Calculated properties

r2SCAN gives Pd3Bi2Se2 (C2/m, #12) ([001] axis strained uniaxially by +1.5%) an a-axis length of 11.94 Å, a b of 8.493 Å, a c lattice constant of 8.611 Å, a crystal density of 9.464 g/cc, a mean NN distance of 2.577 Å and a shortest Bi–X distance (X in the first shell) of 2.798 Å. Experimentally, Pd3Bi2Se2 (monoclinic parkerite-type, C2/m) has a = 11.74, b = 8.434, c = 8.416 Å (single crystal, 296 K, single-crystal XRD, on the paper's own axes).

r2SCAN gives AuCuBr6 (R-3) (remark: doubtful: the gap is so narrow that the bands may be crossed or inverted) a calculated electronic band gap of 0.04 eV.